Simulation summary

| compound | space group | case | method | computed minimum direct energy gap [eV] | experiment |
|---|---|---|---|---|---|
| La2ScAlO6 | No. 12 | - | PBEsol | 3.993 | - |
| Al3BP4 | No. 215 | - | PBE | 1.322 | - |
| ordered AgCl0.25I0.75 | No. 8 | at 0.5 GPa | PBE | 1.169 | - |
| InAlPAs | No. 25 | at 0.5 GPa | GW (G₀W₀@PBE) | 1.459 | - |
| silicon dioxide (SiO2) | No. 180 | +2.4% biaxial strain in the (10-10) plane, other dimensions held | r2SCAN | 6.230 | unstrained SiO2 (P42/mnm): optical gap = 8.75 eV (single crystal, 290 K, optical absorption threshold) |
| marcasite-type ruthenium diarsenide | No. 58 | -1.5% uniaxial strain along [010] | PBEsol | 0.789 | - |
| zinc-blende Si0.5Ge0.5 | No. 216 | - | GW (G₀W₀@PBE) | 2.570 | - |
| yttrium niobate (YNbO4) | No. 13 | +1% biaxial strain in the (010) plane | LDA | 3.703 | YNbO4 (C2/c): optical gap = 4.4 eV (at an unstated temperature, from Tauc plots of transmittance, on a single crystal) |
| Al2BN3 | - | nanosheet, +1% biaxial strain in its plane | HSE06@PBE | 4.316 | - |
| InSbSe3 | No. 160 | - | GW (G₀W₀@PBE) | 0.833 | InSbSe3 (Pnma): band gap = 0.92 eV (optical measurement) |
| willemite-II silicon nitride | No. 220 | -0.5% biaxial strain in the (001) plane | PBE0 | 6.486 | unstrained Si3N4 (γ, spinel, Fd-3m): band gap = 5.05 eV |
| ordered Ga0.4Al0.6As | No. 160 | -4.5% biaxial strain in the (10-10) plane, other dimensions held | PBE | 1.146 | - |
| Mg2ZnO3 | No. 164 | - | HSE06 | 4.756 | - |
| Zn2NCl | No. 156 | - | PBEsol0 | 1.622 | Zn2NCl (Pna21): band gap = 3.21 eV |
| SnGePCl | - | nanosheet, +0.75% biaxial strain in its plane | HSE03 | 1.629 | - |
| ZrSiN2O | No. 9 | on the lattice of GeSiN2O | rev-vdW-DF2 | 3.218 | - |